Computed values

Na5As2H (space group R3m, No. 160) by r2SCAN meta-GGA → calculated Kane energy E_P of the lowest direct interband transition 3.63 eV, calculated absorption onset offset E_onset − E_g 0.06 eV
Ti2HfO (space group Cmmm, No. 65) by GGA-PBEsol → thermal pressure coefficient at 300 K (PBEsol) 3.71 MPa/K
SbB2H6Br3 (space group Cm, No. 8) by r2SCAN+rVV10 → ΔE_f -0.22 eV per atom
NbHgCsTe4 (space group I-4, No. 82) by r2SCAN meta-GGA → static dielectric constant κ 10.9
AuNa3N4 (space group P4/mmm, No. 123) by r2SCAN meta-GGA → net spin moment 0.00 μB/atom
corundum-type dititanium trioxide (space group R-3c, No. 167) by r2SCAN meta-GGA → ΔE_f -3.16 eV per atom [measured: formation enthalpy = -1521 kJ/mol (298 K, Kubaschewski thermochemical tables)]
SnMn2As2 (space group P-3m1, No. 164) by r2SCAN+rVV10 → D_calc 5.82 g/cm^3, cohesive energy per atom 3.53 eV per atom
KRhTe2 (space group R-3m) by r2SCAN+rVV10 → calculated band-gap energy 0.72 eV
TaCu3Te2Se2 (space group Cmm2, No. 35) by r2SCAN, averaged at 300 K → avg. m_h* 0.55 m0
Cr3Si-type BeMo3 by GGA-PBE → atomic volume 14.2 Å3/atom
Mg3CoC3N3 (space group P6_3/m, No. 176) by r2SCAN meta-GGA → D_calc 2.90 g/cm^3, energy relative to competing phases 401 meV per atom, cohesive energy per atom 4.88 eV per atom
B2 TlLa by phonons alone in r2SCAN, at 300 K → electron mean free path λ at 300 K (r2SCAN) 6.2 nm